DFT results

According to rVV10, CrW (Pm-3m, #221) has an electronic density of states near the Fermi level (within about 0.4 eV) of 0.553 states/eV per atom.
At the HISS level, A15 IrTi3 shows an electronic density of states near the Fermi level (within about 0.4 eV) of 0.783 states/eV per atom.
According to MS-PBEl, the (10-10) Pd2PtY3Mg3 surface (P-62m, #189) (19.0 Å slab) has a vacuum work function of 3.01 eV.
According to HSEsol, TlNbOBr4 (C2) has a computed lowest direct band-gap energy E_dir of 2.080 eV and an orientationally averaged effective hole mass (harmonic average) of 0.556 m_0.
According to PBEsol, VWB2 (Amm2) has a computed bandgap of 0.00 eV.
According to HSE06, Al2PtMo4Nb (Pm, #6) has an electronic density of states near the Fermi level (within about 0.4 eV) of 0.481 states/eV per atom.
At the r²SCAN+D3(BJ) level, Sb2Bi2Se3Te3 (Cm, #8) shows an a-axis length of 7.292 Å, a cell length b of 4.210 Å, a c-axis length of 20.25 Å, a volumetric mass density of 6.894 g/cc, an average nearest-neighbour interatomic distance of 2.973 Å and a mean Bi–neighbor distance (6 nearest neighbors) of 3.008 Å.
According to HSE06, Ga4PtRu3 (R-3m, #166) has an electronic density of states near the Fermi level (within about 0.4 eV) of 0.206 states/eV per atom.
At the rev-vdW-DF2 level, a two-dimensional structure of Mo2WSe3Te3 (Cm, #8) (1L) shows a formation enthalpy of -0.32 eV/atom.
According to OFR2, Ni3Ru3GeSi2 (P-62m, #189) has a formation enthalpy of -0.41 eV/atom.
At the PBEsol level, SrO (P42/mnm) (remark: doubtful: two programs disagree under PBEsol) shows an average volume per atom of 22.3 Å3/atom. As measured, SrO (Fm-3m) has a volume of 17.18 Å³/atom (diffraction).
At the BEEF-vdW level, the (110) Fe4TaHf5 surface (P4/mmm, #123) (8.8 Å slab) shows a vacuum work function of 4.42 eV.
According to optB88-vdW, AgIrZrSc (F-43m, #216) has an electronic density of states near the Fermi level (within about 0.4 eV) of 0.777 states/eV per atom.
According to HSE06, a neutral U vacancy in CsUZrTe5 (Pmma) (32-atom cell) (remark: doubtful: the k-mesh, or the interpolation on it, may be too coarse) has a total spin magnetic moment of the cell of 3.566 μB and a largest local magnetic moment (spin contribution) of 2.042 μB.
According to SG4, the (100) SnHfGe2O8 surface (Imm2, #44) (9.8 Å slab) has a computed bandgap of 1.20 eV.
According to HSE12s, the (110) surface of Rb2Co2NiS4 (Fmmm) (7.3 Å film) has a largest local magnetic moment (spin contribution) of 2.175 μB.